First-principles data

## inverse Heusler Fe2NiAl
PBE results
largest atom-resolved magnetic moment: 2.63 μB
J_s: 1.19 T
unsigned degree of spin polarisation at E_F: 2 %
ferromagnetic stabilization energy relative to the lowest competing magnetic order: 79 meV per magnetic atom
experiment: saturation moment per atom 1.115 μB (inverse Heusler, Hg2CuTi type, SQUID magnetometry)